crystal  symmetry  case  functional  remark  result  measured
K3O(N3)  Cmmm  -  r2SCANh  -  formation enthalpy -0.56 eV per atom  -
Na3BiV2O8  P-3  -  r2SCAN meta-GGA  -  formation enthalpy -2.21 eV per atom  -
CsCuS2  Cmcm  no spin  r2SCAN meta-GGA  -  formation enthalpy -0.70 eV per atom  -
rubidium lithium cadmium sulfide RbLiCd3S4  P3m1  -  r2SCAN meta-GGA  -  V/N 24.9 Å³/atom  -
tantalum vanadium carbide Ta4VC5  C2/m  -  r2SCAN+rVV10  -  largest atomic magnetic moment 0.92 Bohr magnetons; magnetization 0.00 T; unsigned degree of spin polarisation at E_F 0.0 %; ferromagnetic stabilization energy relative to the lowest competing magnetic order -16 meV per magnetic atom  -
barium holmium oxide Ba3Ho4O9  R3  -  HSE06 hybrid DFT  4f levels left out  computed electronic band gap 5.12 eV  -
Mn2TaAs2F3  Amm2  -  r2SCAN+rVV10  -  net spin moment 0.00 μB per atom  -
Heusler LiNi2Ge  Fm-3m  -  GGA-PBE  -  V/N 11.5 Å³/atom  -
hexagonal Laves phase HfFe2  -  -  r2SCAN meta-GGA  -  V/N 14.5 Å³/atom  -
Ba-Au-Bi compound Ba2AuBi  Cmcm  -  r2SCAN meta-GGA  -  net spin moment 0.00 μB per atom  -
gamma-CuCl  -  -  r2SCAN+rVV10  -  density ρ 4.36 g cm⁻³; energy relative to competing phases 55 meV/atom; cohesive energy 3.30 eV per atom  density 4.14 g/cm³ (cubic, 298 K), cohesive energy 3.16 eV per atom (heats of formation)
tantalum tungsten sulfide TaWS  P4/nmm  -  r2SCAN+rVV10  -  V/N 16.5 Å³/atom  -
MnCrO3(OH)  Pm  -  r2SCAN meta-GGA  -  shear modulus 130 GPa; E 318 GPa  -
copper molybdenum chloride CuMoCl4  P21/c  -  r2SCAN+U+rVV10  -  V/N 22.0 Å³/atom  -
Ni3TeO6  P1  -  r2SCAN+U  the magnetic order is undecided  largest atomic magnetic moment 1.72 Bohr magnetons; magnetization 0.05 T; ferromagnetic stabilization energy relative to the lowest competing magnetic order -4 meV per magnetic atom  Ni3TeO6 (R3): ordered moment 2.03 μB (for Ni, neutron powder diffraction)
indium gallium nitride InGa3N4  Pmn21  -  DD-RSH-CAM with spin-orbit coupling  -  computed electronic band gap 2.68 eV  In0.25Ga0.75N (alloy, wurtzite, P63mc): band gap 2.71 eV (film, spectroscopic ellipsometry)
potassium gold telluride KAuTe2  P4/mbm  -  HSEsol  -  computed E_g^dir 1.59 eV; computed band gap with SOC 1.02 eV; density ρ 6.19 g cm⁻³; energy relative to competing phases -5 meV/atom  -
zirconium iridium carbide Zr3IrC  Cmcm  -  r2SCAN meta-GGA  -  formation enthalpy -0.84 eV per atom  -
lithium silver fluoride Li2AgF4  P21/c  -  r2SCAN meta-GGA  -  V/N 11.2 Å³/atom  -
Ni8B4H3  P-42m  -  r2SCAN meta-GGA  -  formation enthalpy -0.14 eV per atom  -
Gd4O5Se  P-3m1  -  GGA-PBE  -  net spin moment 0.00 μB per atom  -
B2 CsCl  -  -  r2SCAN meta-GGA  -  net spin moment 0.00 μB per atom  -
Na2MgGeS4  I-4  -  HSE06 hybrid DFT  -  computed E_g^dir 3.99 eV  -
cesium tantalum chloride CsTaCl6  C2/c  -  r2SCAN meta-GGA  -  computed E_g^dir 3.22 eV  -